{"formula": "alpha-titanium", "sg": "No. 194", "case": "-0.8% equibiaxial strain in (0001)", "xc": "PBE", "electronic DOS in a window of about ±0.2 eV centered on the Fermi energy [states/eV per atom]": 1.088, "Fermi-surface average of vF [10⁵ m/s]": 2.707, "total energy per atom referenced to zero strain [meV per atom]": 1.428, "⟨σ∥⟩ (tension positive) [GPa]": -1.644}
{"formula": "cubic Ta4GeC3", "sg": "No. 215", "case": "+0.5% uniaxial strain parallel to [001]", "xc": "PBE+SOC", "electronic DOS in a window of about ±0.2 eV centered on the Fermi energy [states/eV per atom]": 0.382}
{"formula": "tetragonal Sc2PBr", "sg": "No. 123", "case": "at 12 GPa", "xc": "PBEsol", "electronic DOS in a window of about ±0.2 eV centered on the Fermi energy [states/eV per atom]": 1.062, "Fermi-surface average of vF [10⁵ m/s]": 2.995}
{"formula": "AuPdCo2Ge4", "sg": "Pm", "xc": "RPBE", "electronic DOS in a window of about ±0.2 eV centered on the Fermi energy [states/eV per atom]": 0.450}
{"formula": "orthorhombic Cu3Se2", "sg": "No. 35", "case": "-2.4% equibiaxial strain in (001)", "xc": "vdW-DF-C09", "electronic DOS in a window of about ±0.2 eV centered on the Fermi energy [states/eV per atom]": 0.781, "⟨σ∥⟩ (tension positive) [GPa]": -1.359}
{"formula": "hexagonal Al2NBr", "sg": "No. 187", "xc": "r²SCAN+rVV10", "electronic DOS in a window of about ±0.2 eV centered on the Fermi energy [states/eV per atom]": 0.094}
{"formula": "Ti3MoSi3Ge", "sg": "Pmm2", "xc": "PBEsol", "electronic DOS in a window of about ±0.2 eV centered on the Fermi energy [states/eV per atom]": 0.586}
{"formula": "hexagonal Mg5In", "sg": "No. 189", "case": "+0.8% equibiaxial strain in (0001)", "xc": "PBEsol", "remark": "doubtful", "electronic DOS in a window of about ±0.2 eV centered on the Fermi energy [states/eV per atom]": 0.432}
{"formula": "hexagonal NbMoS2Se2", "sg": "No. 187", "case": "(0001) in-plane biaxial strain of +3%, no out-of-plane cell relaxation", "xc": "LDA", "electronic DOS in a window of about ±0.2 eV centered on the Fermi energy [states/eV per atom]": 0.528}
{"formula": "hexagonal zirconium diboride (ZrB2)", "sg": "No. 191", "case": "lattice parameters set to TaB2 values", "xc": "r2SCAN", "electronic DOS in a window of about ±0.2 eV centered on the Fermi energy [states/eV per atom]": 0.096}
{"formula": "orthorhombic Li2TiTa", "sg": "No. 25", "case": "lattice parameters set to Li2ScTa values", "xc": "LDA", "electronic DOS in a window of about ±0.2 eV centered on the Fermi energy [states/eV per atom]": 0.737, "Fermi-surface average of vF [10⁵ m/s]": 3.435}
{"formula": "La2TiRuO6", "sg": "P4/mmm", "case": "at 6 GPa", "xc": "SCAN", "electronic DOS in a window of about ±0.2 eV centered on the Fermi energy [states/eV per atom]": 0.249}
{"formula": "L10 NiFe", "sg": "No. 123", "case": "(001) in-plane biaxial strain of +2%, no out-of-plane cell relaxation", "observed": "unstrained NiFe (alloy, Fm-3m): ordered moment 2.6 μB (for Fe, neutron diffuse scattering)", "xc": "r2SCAN", "electronic DOS in a window of about ±0.2 eV centered on the Fermi energy [states/eV per atom]": 0.630, "Fermi-surface average of vF [10⁵ m/s]": 4.824, "spin polarization near the Fermi level [%]": -53.48, "maximum local spin moment [Bohr magnetons]": 2.926}
{"formula": "cubic molybdenum monocarbide (MoC)", "sg": "No. 216", "xc": "PBEsol", "electronic DOS in a window of about ±0.2 eV centered on the Fermi energy [states/eV per atom]": 0.600, "Fermi-surface average of vF [10⁵ m/s]": 3.922}
{"formula": "monoclinic InAlTe3", "sg": "No. 8", "xc": "revPBE+D3(BJ)", "electronic DOS in a window of about ±0.2 eV centered on the Fermi energy [states/eV per atom]": 0.268}
{"formula": "tetragonal ScInAl2As4", "sg": "No. 123", "xc": "LAK", "electronic DOS in a window of about ±0.2 eV centered on the Fermi energy [states/eV per atom]": 0.271}
{"formula": "rhombohedral ordered Cd3P1.5As0.5", "sg": "No. 166", "xc": "PBEsol", "remark": "doubtful", "electronic DOS in a window of about ±0.2 eV centered on the Fermi energy [states/eV per atom]": 0.142}
{"formula": "TiMnGa2", "sg": "Cmmm", "case": "+2.25% biaxial strain in the (001) plane", "xc": "LDA", "electronic DOS in a window of about ±0.2 eV centered on the Fermi energy [states/eV per atom]": 0.732, "spin polarization near the Fermi level [%]": 8.82, "maximum local spin moment [Bohr magnetons]": 2.354}
{"formula": "orthorhombic Ag6GaSn", "sg": "No. 25", "case": "+3% equibiaxial strain in (001)", "xc": "PBEsol", "electronic DOS in a window of about ±0.2 eV centered on the Fermi energy [states/eV per atom]": 0.288, "⟨σ∥⟩ (tension positive) [GPa]": 3.490}
{"formula": "NbReS4", "sg": "P-6m2", "xc": "rev-vdW-DF2", "electronic DOS in a window of about ±0.2 eV centered on the Fermi energy [states/eV per atom]": 0.767}
{"formula": "B2 W0.5Mo0.5", "xc": "LDA", "electronic DOS in a window of about ±0.2 eV centered on the Fermi energy [states/eV per atom]": 0.526, "Fermi-surface average of vF [10⁵ m/s]": 6.561, "polarization-averaged intraband plasma energy [eV]": 7.944, "direction-averaged resistivity scaling figure of merit (ρ0λ) [10⁻¹⁶ Ω m²]": 6.629}
{"formula": "NiAs-type molybdenum mononitride", "sg": "No. 194", "case": "-1.2% uniaxial strain parallel to [0001]", "xc": "r2SCAN", "electronic DOS in a window of about ±0.2 eV centered on the Fermi energy [states/eV per atom]": 0.443, "Fermi-surface average of vF [10⁵ m/s]": 7.195}
{"formula": "rhombohedral Ti2CN", "sg": "No. 166", "case": "-2.4% uniaxial strain parallel to [1-100]", "xc": "PBE", "electronic DOS in a window of about ±0.2 eV centered on the Fermi energy [states/eV per atom]": 0.329, "Fermi-surface average of vF [10⁵ m/s]": 5.961, "total energy per atom referenced to zero strain [meV per atom]": 8.514, "σ_uniaxial (tensile > 0) [GPa]": -11.48}
{"formula": "SrMgCuSb2", "sg": "P3m1", "xc": "LAK", "electronic DOS in a window of about ±0.2 eV centered on the Fermi energy [states/eV per atom]": 0.447}
{"formula": "monoclinic ordered NiPdGe0.5Si1.5", "sg": "No. 6", "case": "lattice parameters set to Pt2Pd2GeSi3 values", "xc": "PBE", "electronic DOS in a window of about ±0.2 eV centered on the Fermi energy [states/eV per atom]": 0.352}
{"formula": "C15 CaNi2", "case": "+2.4% equibiaxial strain in (001)", "xc": "LDA", "electronic DOS in a window of about ±0.2 eV centered on the Fermi energy [states/eV per atom]": 0.936, "total energy per atom referenced to zero strain [meV per atom]": 7.742, "⟨σ∥⟩ (tension positive) [GPa]": 3.534}
{"formula": "orthorhombic Pb2SiC", "sg": "No. 25", "case": "-1.2% uniaxial strain parallel to [001]", "xc": "SCAN", "electronic DOS in a window of about ±0.2 eV centered on the Fermi energy [states/eV per atom]": 0.326, "Fermi-surface average of vF [10⁵ m/s]": 8.951}
{"formula": "rhombohedral NiCu3", "sg": "No. 166", "xc": "LDA", "electronic DOS in a window of about ±0.2 eV centered on the Fermi energy [states/eV per atom]": 0.518, "Fermi-surface average of vF [10⁵ m/s]": 5.483, "maximum local spin moment [Bohr magnetons]": 0.000}
{"formula": "trigonal Mo3IrCuAl3", "sg": "No. 156", "case": "+2% equibiaxial strain in (0001)", "xc": "r2SCAN", "electronic DOS in a window of about ±0.2 eV centered on the Fermi energy [states/eV per atom]": 0.462}
{"formula": "titanium diselenide (TiSe2)", "case": "atomically thin sheet, both in-plane lattice constants changed by -1%", "xc": "PBEsol", "electronic DOS in a window of about ±0.2 eV centered on the Fermi energy [states/eV per atom]": 0.330, "total energy per atom referenced to zero strain [meV per atom]": 1.616, "average in-plane stress σ2D (+ tensile, − compressive) [N/m]": -0.834}
{"formula": "CuGeO2", "sg": "P4/nmm", "case": "at 2.5 GPa", "xc": "LDA", "electronic DOS in a window of about ±0.2 eV centered on the Fermi energy [states/eV per atom]": 0.371}
{"formula": "monoclinic Pt3NiGeSi3", "sg": "No. 6", "case": "+1% uniaxial strain parallel to [100]", "xc": "PBEsol", "electronic DOS in a window of about ±0.2 eV centered on the Fermi energy [states/eV per atom]": 0.277, "total energy per atom referenced to zero strain [meV per atom]": 0.742, "σ_uniaxial (tensile > 0) [GPa]": 1.598}